Mg2Cd2Hg2TeS5 (space group C2), -1.5% uniaxial strain along [010] by HSE → maximum distance from Cd to its first-shell neighbors 2.575 Å, mean transverse strain ε_trans 0.601 %
monoclinic K2NaSc3Se6 (space group Cm) by r²SCAN → mean high-frequency relative permittivity 5.899, directionally averaged long-wavelength refractive index 2.429
LiZnPS4 (space group I-4) by r²SCAN → V/N 21 A^3/atom [experiment: volume 20.96 Å³/atom (diffraction)]
trigonal LiCaZnF6 (space group P312), constrained to the LiSrZnF6 lattice by GGA-PBEsol (remark: doubtful: a missing or small moment may come from starting with too little spin, or none) → density of electronic states g(E) within roughly 0.2 eV on either side of the Fermi level 1.115 states/eV per atom
purple plague (AuAl2) (space group Fm-3m), -1.2% equibiaxial strain in (001) by r2SCAN+SOC → density of electronic states g(E) within roughly 0.2 eV on either side of the Fermi level 0.282 states/eV per atom, mean Fermi velocity ⟨vF⟩ 10.63 10⁵ m/s
RbKS5 (space group Cm) by HISS → calculated minimum direct energy gap 3.074 eV
tetragonal Lu3ScIn4 (space group I4/mmm) by r²SCAN → V/N 24 A^3/atom
tetragonal GaAl4As4Sb (space group I-4m2) by MS-PBEl → ΔHf -0.4 eV/atom
orthorhombic Si4GeSn3 (space group Pmm2), pressure: 1 GPa by GFN1-xTB (tight binding) → V/N 25 A^3/atom
trigonal Ga3AlAsSb3 (space group P3m1), -3% uniaxial strain parallel to [11-20] by PET-OMAD-S (machine-learned potential) → V/N 27 A^3/atom
tetragonal CrCu3As2 (space group P-4m2) by GGA-PBEsol → elastic tensor component C13 92.01 GPa, elastic tensor component C33 253.0 GPa, elastic tensor component C44 11.37 GPa, largest local spin magnetic moment μ_spin 1.710 μ_B, ν (Hill average) 0.385
4H-Ag (space group P63/mmc), -1.2% uniaxial strain parallel to [11-20] by r²SCAN → mean transverse strain ε_trans 0.399 %
orthorhombic KTiF5 (space group Immm), constrained to the KZrF5 lattice by SG4 → calculated energy band gap 4.2 eV
LiGeP (space group R3m) by GGA-PBEsol (remark: doubtful: the gap is so narrow that the bands may be inverted) → directionally averaged hole effective mass (harmonic mean) 0.436 m_0
orthorhombic TaMoCo2 (space group Cmmm) by r²SCAN → density of electronic states g(E) within roughly 0.2 eV on either side of the Fermi level 0.877 states/eV per atom, mean Fermi velocity ⟨vF⟩ 4.189 10⁵ m/s, modulus of rigidity (Hill average) 80.97 GPa, aggregate Young's modulus Y (VRH) 219.7 GPa, ν (Hill average) 0.357, speed of sound (longitudinal, polycrystalline) 5.427 km s⁻¹
hexagonal ZrAl2 (space group P6/mmm), -3% uniaxial strain parallel to [1-100] by SCAN → V/N 18 A^3/atom
AgInTe2 (space group I-42d) by HSE → ΔHf -0.4 eV/atom [experiment: formation enthalpy -115.1 kJ/mol (powder, 298 K, solid-state EMF at 420-489 K)]
MgTiCuZn (space group F-43m), at 5 GPa by OFR2 → calculated energy band gap 0.0 eV
ScPtPd2 (space group P4/mmm) by r²SCAN → unit-cell parameter a 3.984 Å, unit-cell edge length c 3.956 Å, density ρ 11.98 g cm⁻³, mean NN distance 2.807 Å, minimum distance from Sc to its nearest neighbors 2.807 Å, maximum distance from Sc to its first-shell neighbors 2.817 Å
trigonal Nb2Ta4Mo3 (space group P-3m1) by PET-OMAD-S (machine-learned potential) → modulus of rigidity (Hill average) 45.31 GPa, aggregate Young's modulus Y (VRH) 126.1 GPa, elastic tensor component C11 248.8 GPa, elastic tensor component C12 163.4 GPa, elastic tensor component C13 167.5 GPa, elastic tensor component C33 254.1 GPa
tetragonal TiPtCu (space group P4/nmm) by GGA-PBEsol → density of electronic states g(E) within roughly 0.2 eV on either side of the Fermi level 0.412 states/eV per atom, Drude plasma energy ħω_p averaged over directions 4.066 eV, bare in-plane plasma frequency ωp,ab 4.447 eV, free-carrier plasma energy in the c direction 3.168 eV, ρ × λ (directional average) 14.77 10⁻¹⁶ Ω m², in-plane ρλ product 12.64 10⁻¹⁶ Ω m²
Ti2CuAl (space group Amm2) by r2SCAN+SOC → ΔHf -0.2 eV/atom
orthorhombic V2Ni2PtPd (space group Pmm2) by CHGNet 0.3.0 (machine-learned potential) → minimum optical phonon frequency ω_min at the Γ point (imaginary modes negative) 39.82 cm-1
orthorhombic AgPS (space group Pnma), -1.2% equibiaxial strain in (001) by r²SCAN → minimum optical phonon frequency ω_min at the Γ point (imaginary modes negative) 12.12 cm-1